Crystal  Symmetry  Method  Isotropic shear modulus [GPa]  Isotropic Young's modulus [GPa]  Isotropic Poisson's ratio  Elastic constant C11 [GPa]  Elastic constant C12 [GPa]  Elastic constant C13 [GPa]  expt.
NbRh3  Pm-3m  HSEsol  184  460  0.252  498  214  214  -
V₂GeC MAX phase  -  revTPSS  112  283  0.263  309  132  150  -
TbN  Fm-3m  HSE06+D3  140  336  0.197  390  81.9  81.9  -
TlSe-type thallium indium diselenide  -  vdW-DF2  9.56  25.1  0.311  32.8  15.3  11.7  C11 = 42.11 GPa (single crystal, ultrasonic pulse-echo overlap), C12 = 12.59 GPa (single crystal, ultrasonic pulse-echo overlap), C13 = 8.93 GPa (single crystal, ultrasonic pulse-echo overlap)
rock-salt LaS  Fm-3m  vdW-DF-cx  42.2  109  0.296  222  23.0  23.0  -
galena (lead sulfide)  Fm-3m  HSE06+D3  35.7  90.4  0.266  164  14.6  14.6  shear modulus = 33 GPa (cubic, 293 K, polycrystal average from single-crystal data), Young's modulus = 70.2 GPa (rock salt, ultrasonic sound velocity), Poisson's ratio = 0.27 (polycrystal, PECS sintered), C11 = 127 GPa (rock salt, 300 K), C12 = 29.8 GPa (galena, single crystal, 298 K)
MnP-type chromium arsenide  -  PBE+D3  79.2  189  0.195  203  77.5  67.5  -
wurtzite copper hydride  -  HSE06  38.4  102  0.335  153  79.5  77.2  -
C54-titanium disilicide  -  r2SCAN  122  288  0.179  339  22.1  86.8  shear modulus = 115 GPa, Young's modulus = 255.6 GPa (orthorhombic), Poisson's ratio = 0.24
dinickel silicide  Pnma  AM05  75.3  203  0.349  288  162  159  Young's modulus = 160.88 GPa
potassium magnesium carbonate  R-3m  r2SCAN+D3  27.4  72.4  0.324  189  57.7  34.7  -
Ba₄Ru₃O₁₀  Cmce  PBE0  49.6  129  0.301  188  76.5  67.4  -
YAP (yttrium orthoaluminate)  -  HSE06+D3  133  332  0.249  332  141  141  -
γ-tin nitride  -  r2SCAN  107  270  0.260  282  140  140  shear modulus = 64 GPa (γ, spinel, nanoindentation)
beta-iron monoboride  Pnma  optB88-vdW  133  346  0.297  370  238  191  Young's modulus = 343 GPa (298 K), Poisson's ratio = 0.15
chromium germanium carbide MAX phase  -  LAK  90.5  223  0.230  270  93.2  69.6  shear modulus = 80 GPa (211 MAX phase), Young's modulus = 200 GPa (polycrystal), Poisson's ratio = 0.29 (ultrasound)